DFT results

Compound	Symmetry	Method	Remark	Energy of formation [eV per atom]	observed
Cd2SiTe4	I-42m	mBEEF	-	-0.4	-
L12 FePd₃	Pm3̄m, cubic	MACE-MPA-0 (machine-learned potential)	-	-0.1	formation enthalpy -63.99 kJ/mol, or -0.1658 eV/atom (high-temperature direct synthesis calorimetry)
ordered CdS₀.₂₅Te₀.₇₅	R3m, rhombohedral	r²SCAN+D4	doubtful: it includes the strain energy of another functional's geometry	-0.6	-
In₃SnBi	P2₁/m, monoclinic	HSE06	-	0.0	-
PdSn	P6/mmm, hexagonal	vdW-DF-cx	doubtful: it includes the strain energy of another functional's geometry	-0.4	-
YZr2N3	I4/mmm	AM05	doubtful: it includes the strain energy of another functional's geometry	-2.0	-
Cs₄AuI₂Cl	P1̄, triclinic	SCAN+rVV10	doubtful: it includes the strain energy of another functional's geometry	-1.6	-
CrCo₂Ni₉	P4/mmm, tetragonal	r2SCAN	doubtful	0.0	-
SrNb₆O₁₆	Amm2, orthorhombic	PBEsol	-	-2.8	-
CaNiSi2	Cmcm	SCAN	doubtful: it includes the strain energy of another functional's geometry	-0.6	-
Fe₄IrCoSi₂	P4̄m2, tetragonal	PBEsol	-	-0.4	-
Ga2SbP2As	Pmm2	PET-MAD-S 1.6 (machine-learned potential)	-	0.0	-
NaCaInF6	P3	r²SCAN+rVV10	doubtful: it includes the strain energy of another functional's geometry	-3.4	-
TaMo₂N₃	R32, rhombohedral	RPA@r²SCAN	-	-0.6	-
Cs₄KCuO₂S	P4/mmm, tetragonal	WC	doubtful: it includes the strain energy of another functional's geometry	-1.0	-
In5BP2As4	P4mm	r2SCAN	-	0.1	-